1. Pb2SSe (#12): revPBE (remark: doubtful) electron effective mass 0.16 electron masses
2. Hf2MgNb (#25), in the MgHf2Zr lattice: PBE density of states within about 0.4 eV of the Fermi level 1.080 states/eV per atom
3. Bi2O2Se (I4/mmm): GLLB-SC (remark: doubtful) hole mass (harmonic mean over directions) 0.589 m_e; vs expt.: hole mass 0.3 m_e (single crystal, transverse, ARPES)
4. AlGaO6W (#113): SevenNet-0+D3(BJ) (machine-learned potential) lowest optical phonon at the zone centre (negative if imaginary) 86.60 cm⁻¹
5. Co3Mn2Pt3 (#25): PET-OMat-S (machine-learned potential) volume 13.1 Å³ per atom
6. CdSiN2 (R3m), +0.5% biaxial strain in the (0001) plane: r²SCAN volume 12.3 Å³ per atom
7. Mo2S3Se (#160): LDA (remark: doubtful: it includes the strain energy of another functional's geometry) formation energy -1.06 eV per atom
8. TiTaNbN3 (Imm2), +0.5% uniaxial strain along [010]: PET-MAD-S 1.6 (machine-learned potential) volume 10.3 Å³ per atom